Re3Se4Te2 (#156) (under 3 GPa pressure) was studied in r²SCAN+D3(BJ), where its unit cell dimension a equals 3.389 Å, its length of lattice vector c equals 19.40 Å, its mass density equals 9.718 g cm⁻³, its ⟨d_NN⟩ equals 2.560 Å and its average of the 6 shortest interatomic distances from the Re site equals 2.561 Å.

Within WC, Ag3CuAl4Te8 (P-4) is found to have a m_h* (harmonic average over directions) of 0.272 m_e.

Within HSEsol, NbVO4 (Pmc21) is found to have a net magnetization of 0.3 Bohr magnetons per atom.

CrRh6Pt (#123) was studied in DFT (PBEsol), where its net magnetization equals 0.1 Bohr magnetons per atom.

Co2NbGe2 (#127) was studied in SevenNet-l3i5 (machine-learned potential), where its incompressibility equals 186 GPa.

beta-InSe (P63/mmc starting geometry) was studied in PBEsol+D3(BJ), where its atomic volume equals 28 Å3/atom.

Within HSE06 hybrid DFT, RbKHgTe (#216) is found to have a formation energy of -0.8 eV/atom.

Within r2SCAN meta-GGA, CaIrP (Pmc21) is found to have a formation energy of -1.1 eV/atom.

Sb2Se2Te (#166) (-1% uniaxial deformation along [11-20]) was studied in rVV10, where its total energy per atom referenced to zero strain equals 0.516 meV/atom and its uniaxial stress σ (positive in tension) equals -0.557 GPa.

Within r2SCAN meta-GGA, InGa2BSb4 (#160) is found to have an atomic volume of 28 Å3/atom.

Within OFR2, CoPdNi (Imm2) is found to have a DOS near E_F (about ±0.2 eV) of 0.853 states/eV per atom, a mean carrier speed at the Fermi energy of 3.343 10⁵ m/s, a spin polarisation of the electronic states near the Fermi level of -66.92 % and a largest local magnetic moment (spin contribution) of 1.904 Bohr magnetons.

Within GAM, GaBiSe2 (R-3m) (on the lattice of GaBiTe2) is found to have a calculated minimum vertical band gap of 0.498 eV.

AuCu2AsSe4 (P-42m) was studied in DFT-LDA, where its atomic volume equals 19 Å3/atom.

Within r²SCAN+D3(BJ), AlPO2Se2 (P1) is found to have a m_h* (harmonic average over directions) of 1.108 m_e.

Within r2SCAN meta-GGA, Pb4Ga4GeS12 (#114) is found to have an atomic volume of 24 Å3/atom. As measured, it has a volume of 23.43 Å³/atom (293 K, diffraction).

Within PET-OMat-S (machine-learned potential), Tl2LiAgBr2Cl2 (#25) is found to have a lowest zone-centre optic mode frequency (negative when imaginary) of -40.70 1/cm.